Simulation summary

* CaMoS4 in I41/a: rMS-RPBEl m_e* 0.85 m_0
* Na3InCl6 in R3, at p = 4 GPa: DFT-HSE06 calculated E_g (direct) 5.434 eV
* InAl4N2P3 in I-4m2: TASK photon energy at which the absorption coefficient reaches 10 μm⁻¹ 3.706 eV, reflectivity R(λ = 589 nm) 21.51 %, 589 nm refractive index 2.723, extinction coefficient κ (λ = 589 nm) 0.123, 193 nm refractive index 2.683, extinction coefficient κ (λ = 193 nm) 2.251
* YAgCuCd in F-43m: DFT-PBEsol E_form -0.24 eV atom⁻¹
* La4InGaN2 in P-6m2: DFT-PBEsol B_0 62 GPa
* Hf4Se2TeS5 in Cm: optB88-vdW cell volume per atom 24.4 A^3/atom
* L12 Ag3In: DFT-HSE06 cell volume per atom 18.7 A^3/atom [measured: volume = 17.79 Å³/atom (diffraction)]
* Cr2Os in Fd-3m: LAK DOS within ~0.2 eV of E_F 0.722 states/eV per atom
* Mg2Pd2Ga3 in C2/m: DFT-r2SCAN DOS within ~0.2 eV of E_F 0.270 states/eV per atom
* Ca3In2O6 in I4/mmm: HSE06+BSE reflectivity R(λ = 589 nm) 12.90 %, 589 nm refractive index 2.121
* LiCuIn2Se2S2 in C2: DFT-PBEsol reciprocal of the direction-averaged inverse hole effective mass 0.305 m_0
* LaCu2Ga2 in P4/nmm, using the SrCu2Ga2 cell parameters: HSE12 DOS within ~0.2 eV of E_F 0.466 states/eV per atom